Calculated properties

cubic AlSb, -3% [111] uniaxial strain; DFT-LDA; mean atomic volume 28 Å³ per atom [experiment: unstrained AlSb (F-43m): volume = 28.86 Å³/atom (diffraction)]
LiZrSe2 (P-3m1, no. 164), -1.5% [0001] uniaxial strain; HSEsol; calculated VBM–CBM gap 0.0 eV